Simulation summary

Formula, Space group, System, Method, Remark, Result, expt.
Ag₇Zr₆F₃₁, "R3̄, No. 148", -1% strain applied along the [112̄0] axis, PBEsol, -, volume per atom 12.3 A^3/atom, unstrained Ag7Zr6F31 (R-3): volume 12.61 Å³/atom (diffraction)
Mo₂RhCu₅, "Amm2, No. 38", -, PET-OMat-S (machine-learned potential), -, lowest zone-center optical phonon frequency (negative if imaginary) 60.38 cm⁻¹, -
Pb₂SnSTeSe, "Cm, No. 8", -, optPBE-vdW, -, theoretical smallest valence-to-conduction band gap at the same k-point 0.508 eV, -
WCo₄, "I4/m, No. 87", -, PBEsol, -, density of electronic states g(E) within roughly 0.2 eV on either side of the Fermi level 1.252 states/eV per atom; spin polarization ratio near the Fermi energy -21.01 %; Hill shear modulus 125.0 GPa; isotropic Young's modulus in the Voigt–Reuss–Hill (VRH) scheme 324.1 GPa; elastic constant C11 396.0 GPa; elastic constant C12 169.7 GPa, -
MgV₂ZrO₆, "R3, No. 146", FM, PBEsol, -, theoretical E_gap 0.00 eV, -
ordered LiSn₀.₅Ge₀.₅S₂, "Cm, No. 8", "(100) biaxial strain, ε∥ = -1.5%, ε⊥ = 0", HSE06, -, theoretical E_gap 2.72 eV, -
In₆AlSb₇, "R3m, No. 160", "+1.5% uniaxial deformation along [11̄00], cell otherwise fixed", r²SCAN, -, mean NN distance 2.811 angstrom; shortest In–neighbor distance in the first coordination shell 2.837 angstrom; longest In–X distance (X = first-shell neighbor) 2.857 angstrom, -
Sb2S3, -, "sheet, +0.8% uniaxial strain along a shortest lattice vector", r²SCAN, -, "elastic strain energy 0.309 meV/atom; σ2D (uniaxial, tensile positive) 0.309 N/m", -
Zr₂VW₃, "P4/mmm, No. 123", -, mBEEF, -, density of electronic states g(E) within roughly 0.2 eV on either side of the Fermi level 1.345 states/eV per atom, -
BaCaO2, P4/nmm, -, HSE06, -, theoretical smallest valence-to-conduction band gap at the same k-point 3.639 eV; median optical transition energy E_med 8.898 eV, -
tetragonal Lu₂Ge₂O₇, -, -, MACE-MPA-0 (machine-learned potential), -, volume per atom 12.7 A^3/atom, volume 12.57 Å³/atom (diffraction)
K₃BSb₂, "C2/c, No. 15", -, HSE12, -, theoretical smallest valence-to-conduction band gap at the same k-point 2.086 eV, -
Pb₃Sn₂CdS₆, "C2/m, No. 12", -, PBEsol, -, formation enthalpy -0.52 eV/atom, -
LiBi₄Nb₃O₁₄, "C2/c, No. 15", -, WC, doubtful: it includes the strain energy of another functional's geometry, formation enthalpy -2.09 eV/atom, -
Ba2CaSn2O7, I4/mmm, at 10 GPa, HSE06, -, a 4.004 angstrom; lattice parameter c 20.78 angstrom; mass density 6.620 g cm⁻³; mean NN distance 2.154 angstrom; mean distance between the calcium site and the 12 closest atoms 2.777 angstrom, -
BeAg₂SiS₄, "C2, No. 5", atomic ordering with I4̄ symmetry, r²SCAN, -, volume per atom 19.1 A^3/atom, -
CdZn3S4, I-42m, -, PBEsol, -, elastic constant C33 96.07 GPa; elastic constant C44 40.50 GPa; Poisson's ratio (Hill) 0.327; longitudinal sound speed in the polycrystalline material 5.040 km/s; transverse wave speed cT in a polycrystalline solid 2.553 km/s; θD from the mean sound velocity 311.4 K, -
CaNb₂In₄, "I4/mmm, No. 139", -, PET-OMat-S (machine-learned potential), -, lowest zone-center optical phonon frequency (negative if imaginary) 68.98 cm⁻¹, -
WTa5Ag2, P-4m2, -, HISS, without LO-TO splitting, maximum zone-center phonon frequency (no LO-TO splitting) 234 cm⁻¹, -
AgCuHgSnS₄, "I4̄, No. 82", -, PET-OMAD-S (machine-learned potential), -, compression modulus 65 GPa, -
hexagonal Al₄SiC₄, -, -2% strain applied along the [0001] axis, r2SCANh, -, theoretical smallest valence-to-conduction band gap at the same k-point 2.712 eV, "unstrained Al4SiC4 (hexagonal wurtzite-type Al4SiC4, P63mc): smallest direct gap 3.2 eV (phase modulated spectroscopic ellipsometry)"
C₂₀H₁₂I₂N₄O₄, "Cc, No. 9", -, MVS, -, orientationally averaged effective hole mass (harmonic average) 1.384 m_e, -
MgPdO₃, "P6₃/mmc, No. 194", -, MACE-MPA-0 (machine-learned potential), -, volume per atom 16.4 A^3/atom, -
ScInS₂, "R3m, No. 160", -, HSE06, -, volume per atom 22.8 A^3/atom, -